{"compound": "Zn2SnSiO6", "space_group": "P21/c", "method": "DFT (PBEsol)", "lattice parameter a [Å]": 5.057, "lattice parameter b [Å]": 5.129, "c lattice constant [Å]": 8.957}
{"compound": "Nb2Mo2SSe7", "space_group": "P3m1", "system": "Sb substituting for Nb (next to 3 S and 3 Se), 16.7% Sb", "method": "PBE+D3(BJ)", "lattice parameter a [Å]": 3.364, "c lattice constant [Å]": 25.11, "average distance from the dopant site to its 6 nearest neighbors [Å]": 2.719, "volume change per atom [%]": 1.985}
{"compound": "BaTaO3", "space_group": "Pm-3m", "method": "DFT (PBE)", "lattice parameter a [Å]": 4.129}
{"compound": "Y3Si2F", "space_group": "P-4m2", "method": "DFT (PBEsol)", "lattice parameter a [Å]": 3.905, "c lattice constant [Å]": 8.938}
{"compound": "Cu", "method": "DFT (PBE)", "lattice parameter a [Å]": 3.632, "experiment": "a = 3.608 Å (fcc, polycrystal, electrodeposited, 99.8% pure)"}
{"compound": "TiTaSi4", "space_group": "Pmma", "method": "DFT (LDA)", "lattice parameter a [Å]": 3.551, "lattice parameter b [Å]": 3.498, "c lattice constant [Å]": 13.62, "crystallographic density Dx [g/cm³]": 6.698, "average nearest-neighbor distance [Å]": 2.486, "shortest interatomic contact [Å]": 2.381}
{"compound": "Sn2GeSi3N8", "space_group": "Pm", "method": "DFT (PBEsol)", "lattice parameter a [Å]": 7.933, "lattice parameter b [Å]": 3.103, "c lattice constant [Å]": 7.978}
{"compound": "Heusler MnFe2Al", "method": "DFT (PBE)", "lattice parameter a [Å]": 5.669, "experiment": "a = 5.816 Å (L21, 298 K)"}
{"compound": "ScAlN2", "space_group": "P3m1", "method": "DFT (PBEsol)", "lattice parameter a [Å]": 3.327, "c lattice constant [Å]": 5.118}
{"compound": "Ag3Zn", "space_group": "C2/m", "method": "DFT (LDA)", "lattice parameter a [Å]": 9.265, "lattice parameter b [Å]": 2.846, "c lattice constant [Å]": 4.786, "crystallographic density Dx [g/cm³]": 10.50, "average nearest-neighbor distance [Å]": 2.712, "conventional unit cell angle β [deg]": 102.9}
{"compound": "monoclinic HfO2", "space_group": "P21/c", "system": "H dopant on an O site (H_O) (3-fold site), site fraction 1/16", "method": "DFT (PBE)", "lattice parameter a [Å]": 5.138, "lattice parameter b [Å]": 5.191, "c lattice constant [Å]": 5.325, "average distance from the dopant site to its 3 nearest neighbors [Å]": 2.121, "volume change per atom [%]": -0.509}
{"compound": "TiNbSi4", "space_group": "C2", "system": "Ta dopant on a Ti site (Ta_Ti), site fraction 1/5", "method": "DFT (PBEsol)", "lattice parameter a [Å]": 3.527, "lattice parameter b [Å]": 13.68, "c lattice constant [Å]": 3.573, "average distance from the dopant site to its 10 nearest neighbors [Å]": 2.669, "volume change per atom [%]": 0.707}
{"compound": "Mn2NiAg", "space_group": "P4/mmm", "method": "DFT (PBE)", "lattice parameter a [Å]": 2.871, "c lattice constant [Å]": 7.034, "crystallographic density Dx [g/cm³]": 7.916, "average nearest-neighbor distance [Å]": 2.614, "shortest interatomic contact [Å]": 2.536}
{"compound": "HfNb2CN2", "space_group": "P-3m1", "system": "Zr dopant on a Hf site (Zr_Hf), site fraction 1/4", "method": "DFT (PBEsol)", "lattice parameter a [Å]": 3.145, "c lattice constant [Å]": 7.709, "average distance from the dopant site to its 6 nearest neighbors [Å]": 2.250, "volume change per atom [%]": 0.220}
{"compound": "GaS", "system": "atomically thin sheet", "method": "DFT (PBEsol)", "lattice parameter a [Å]": 3.584, "average nearest-neighbor distance [Å]": 2.346, "thickness excluding van der Waals radii [Å]": 4.655, "mean separation ⟨d⟩ between sulfur and its 3 closest neighbors [Å]": 2.346}
{"compound": "Cd3BeS3Se", "space_group": "R3m", "system": "As dopant on a Se site (As_Se), site fraction 1/4", "method": "DFT (r2SCAN)", "lattice parameter a [Å]": 7.985, "c lattice constant [Å]": 9.991, "mean dopant–nearest-neighbour distance [Å]": 2.260, "volume change per atom [%]": 0.011}
{"compound": "MoSi3C4", "space_group": "P3m1", "method": "DFT (PBEsol)", "lattice parameter a [Å]": 3.089, "c lattice constant [Å]": 10.60}
{"compound": "Ti4Co7Ge6", "space_group": "Im-3m", "system": "Pt dopant on a Co site (Pt_Co) (6-fold site), site fraction 1/14", "method": "DFT (PBEsol)", "lattice parameter a [Å]": 7.623, "average distance from the dopant site to its 6 nearest neighbors [Å]": 2.465, "volume change per atom [%]": 2.092}
{"compound": "chalcopyrite MgSiN2", "space_group": "I-42d", "method": "DFT (PBEsol)", "lattice parameter a [Å]": 4.611, "c lattice constant [Å]": 7.995, "crystallographic density Dx [g/cm³]": 3.142, "average nearest-neighbor distance [Å]": 1.840, "shortest interatomic contact [Å]": 1.754, "experiment": "MgSiN2 (Pna21): density 3.12 g/cm³ (X-ray density, X-ray powder diffraction)"}
{"compound": "3R-AgAlO2", "method": "DFT (PBE)", "lattice parameter a [Å]": 2.923, "c lattice constant [Å]": 18.55, "experiment": "a = 2.887, c = 18.316 Å (3-layer polytype, powder XRD)"}
{"compound": "Ga3Al5N8", "space_group": "P3m1", "system": "Si dopant on a Ga site (Si_Ga) (site 1 of 3), doped with 16.7% silicon", "method": "DFT (PBEsol)", "lattice parameter a [Å]": 3.137, "c lattice constant [Å]": 20.19, "average distance from the dopant site to its 4 nearest neighbors [Å]": 1.857, "volume change per atom [%]": -0.459}
{"compound": "Al4AsSb3", "space_group": "Amm2", "system": "Pb dopant on an Al site (Pb_Al) (next to 4 Sb), site fraction 1/16", "method": "DFT (r2SCAN)", "lattice parameter a [Å]": 4.330, "lattice parameter b [Å]": 8.610, "c lattice constant [Å]": 12.16, "average distance from the dopant site to its 4 nearest neighbors [Å]": 2.894, "volume change per atom [%]": 1.956}
{"compound": "Sr3AlN3", "space_group": "P63/m", "method": "DFT (PBEsol)", "lattice parameter a [Å]": 7.538, "c lattice constant [Å]": 5.322, "crystallographic density Dx [g/cm³]": 4.209, "average nearest-neighbor distance [Å]": 2.139, "shortest interatomic contact [Å]": 1.852}
{"compound": "YSc3In2N6", "space_group": "Pmm2", "method": "DFT (PBEsol)", "lattice parameter a [Å]": 3.264, "lattice parameter b [Å]": 4.619, "c lattice constant [Å]": 9.708, "crystallographic density Dx [g/cm³]": 6.097, "average nearest-neighbor distance [Å]": 2.258, "mean separation ⟨d⟩ between indium and its 6 closest neighbors [Å]": 2.336}